At the r2SCAN+rVV10 level, YAl3Se6 [P-31m] shows a theoretical minimum direct band gap of 1.45 eV.
At the r2SCAN+rVV10 level, ZnFe2Te4 [I-4] shows a maximum local moment m_max of 3.41 μB, a volume magnetization μ0M of 0.00 T and a FM stabilisation energy against the most favourable competing order of -361 meV per magnetic atom.
According to r2SCAN+rVV10, YCuNiS4 [P-1] has an atomic volume of 19.2 Å³/atom.
According to PBEsol+DMFT at 300 K with a fixed double counting, paramagnetic, full-Heusler Ru2VSi (double counting: fixed, bands: pbesol, kelvin: 300) has a DMFT bandgap Eg in the PM phase of 0.0 eV, a mass renormalisation factor within DMFT of 1.92, a Sommerfeld constant per formula unit calculated within DMFT of 16.8 mJ/(mol K²), a maximum persistent local magnetic moment along one axis in the paramagnetic state (DMFT) of 0.56 μB and a maximum DMFT instantaneous local moment √⟨m_z²⟩ of 1.92 μB.
According to r2SCAN, LaPd2Al3 [P6/mmm] has a bulk modulus of 113 GPa.
According to r2SCAN, V3CP [Pnma] has a total magnetic moment per atom of 0.00 Bohr magnetons per atom.
According to r2SCAN+rVV10, In2Te3 (diindium tritelluride) [C2/m] (NSP calculation) has a D_calc of 5.57 g/cm³ and a cohesion energy of 2.94 eV per atom. Experiment gives In2Te3 (F-43m) a density of 5.8 g/cm³ and a cohesive energy of 2.72 eV per atom (heats of formation).
At the r2SCAN level, YCu3O6 [P-3m1] shows a total magnetic moment per atom of 0.00 Bohr magnetons per atom.
At the r2SCAN level, Pt2Au2IrO5 [Pmn21] (NSP calculation) shows a D_calc of 14.11 g/cm³, a cohesion energy of 4.49 eV per atom and a density of states at the Fermi energy of 0.295 per eV per atom.
According to r2SCAN, AgInS2 (AIS) [R-3m] has a theoretical E_gap of 0.37 eV. As measured, AgInS2 (chalcopyrite, I-42d) has a band gap of 1.87 eV (300 K).
At the r2SCAN level, Be4Si3CN8 [P1] shows a shear modulus of elasticity of 203 GPa and a tensile modulus of 480 GPa.
At the HSE06 level, LiMo4Co5Ge5 [I-4] shows a theoretical minimum direct band gap of 1.43 eV.
According to r2SCAN+rVV10, Cu3AlAs2 [P-4m2] has a total magnetic moment per atom of 0.00 Bohr magnetons per atom.
According to r2SCAN, Y3ScSi3 [R3c] has a D_calc of 4.06 g/cm³, a formation energy with respect to competing phases of 61 meV atom⁻¹, a cohesion energy of 5.13 eV per atom and a density of states at the Fermi energy of 0.08 per eV per atom.
At the r2SCAN level, Mn2FeSn [P4/mmm] shows a shear modulus of elasticity of 52 GPa and a tensile modulus of 132 GPa.
At the HSE06 level, Li3FeN2 (lithium nitridoferrate(III)) [P-4m2] shows a theoretical minimum direct band gap of 3.12 eV.
At the r2SCAN level, the (01-18) Mn4CuZnGa2 surface [R-3m] shows a surface energy σ of 1.29 J m⁻².
According to r2SCAN+rVV10, Mn2Rh2S5 [Cmcm] has a D_calc of 5.33 g/cm³, a formation energy with respect to competing phases of 129 meV atom⁻¹ and a cohesion energy of 4.49 eV per atom.
According to r2SCAN, MnCo2Ir [Fm-3m] has a theoretical E_gap of 0.00 eV.
According to r2SCAN, Zn3MnVN4 [Cmc21] has a ΔEf of -0.47 eV per atom.
At the r2SCAN+rVV10 level, Y2GeTe4 [P2/c] shows a D_calc of 5.55 g/cm³, a formation energy with respect to competing phases of 74 meV atom⁻¹ and a cohesion energy of 4.40 eV per atom.
According to r2SCAN+U+rVV10, CuO (copper(II) oxide) [C2/c] has an atomic volume of 9.8 Å³/atom. In experiments on CuO (Cc), the volume is 10.19 Å³/atom (diffraction).
At the r2SCAN+rVV10 level, TiMoO4F2 [Pc] shows a ΔEf of -2.83 eV per atom.
According to HSE06+D3, TiW2O7 [P-1] has a theoretical minimum direct band gap of 0.44 eV and a D_calc of 8.05 g/cm³.
According to HSE06, Na2CdOF2 [P4/nmm] has a theoretical minimum direct band gap of 3.74 eV and a theoretical band gap with SOC of 1.93 eV.
At the r2SCAN level, RhHfO2(BO3) [Pna21] shows a D_calc of 7.93 g/cm³, a formation energy with respect to competing phases of 38 meV atom⁻¹ and a cohesion energy of 6.51 eV per atom.
According to r2SCAN+rVV10, NiIn2Te4 [R-3m] has a maximum local moment m_max of 1.17 μB, a volume magnetization μ0M of 0.00 T and a FM stabilisation energy against the most favourable competing order of -99 meV per magnetic atom.
At the PBEsol level, full-Heusler Fe2CrGa shows a D_calc of 8.78 g/cm³, a formation energy with respect to competing phases of 35 meV atom⁻¹ and a density of states at the Fermi energy of 0.94 per eV per atom.
According to r2SCAN+U, InAl2TiO6 [Pna21] (remark: the magnetic order is undecided) has a total magnetic moment per atom of 0.10 Bohr magnetons per atom.
At the r2SCAN+U level, CaFe2O3 [Pmmn] shows an atomic volume of 13.5 Å³/atom.
At the r2SCAN level, the (0001) surface of NaMoO2 [R-3m] shows a surface energy σ of 0.86 J m⁻².
According to diffusion Monte Carlo on cohesion (with LDA's fixed nodes), GaAsSe [Pm] has a DMC cohesive energy of 3.24 eV per atom.